{"formula": "Fe2Al3Ga", "sg": "C2, no. 5", "case": "+1% (001) biaxial strain, out-of-plane dimension fixed", "xc": "DFT (r2SCAN)", "remark": "without LO-TO splitting", "ω_max(Γ) [cm-1]": 484}
{"formula": "Ga4AlSb5", "sg": "I-4m2", "experiment": "Al0.2Ga0.8Sb (alloy, F-43m): band gap = 0.94 eV (300 K, cast ingot, p-type 8.6e17 to 2.8e18 cm-3, optical)", "xc": "hybrid DFT (HSE06)", "calculated VBM–CBM gap [eV]": 0.94}
{"formula": "VRh3", "sg": "Pm-3m, no. 221", "case": "+1.5% strain applied along the [111] axis", "experiment": "unstrained VRh3 (Pm-3m): volume = 13.66 Å³/atom (diffraction)", "xc": "rev-vdW-DF2", "mean atomic volume [Å3/atom]": 13.7}
{"formula": "K3AgCl4", "sg": "Cmmm", "xc": "hybrid DFT (HSE06)", "calculated VBM–CBM gap [eV]": 4.62}
{"formula": "B6Sb5P", "sg": "P31m, no. 157", "case": "under +3% shear between [11-20] and [0001]", "xc": "DFT (r2SCAN)", "strain energy per atom [meV atom⁻¹]": 3.997, "stress in shear [GPa]": 2.537}
{"formula": "tetragonal PbTiO3", "sg": "P4mm", "xc": "DD-RSH-CAM", "calculated smallest direct gap [eV]": 4.310}
{"formula": "Zr3S2Se4", "sg": "P-3m1", "xc": "DFT-LDA", "remark": "doubtful: it includes the strain energy of another functional's geometry", "ΔHf [eV per atom]": -1.44}
{"formula": "Mg2SeTe", "sg": "P4/mmm, no. 123", "xc": "DFT (r2SCAN)", "crystallographic density Dx [g/cm³]": 4.515, "mean nearest-neighbor separation [Å]": 2.855, "lattice constant a [Å]": 4.054, "c-axis length [Å]": 5.710, "shortest distance between magnesium and a neighbouring atom [Å]": 2.855}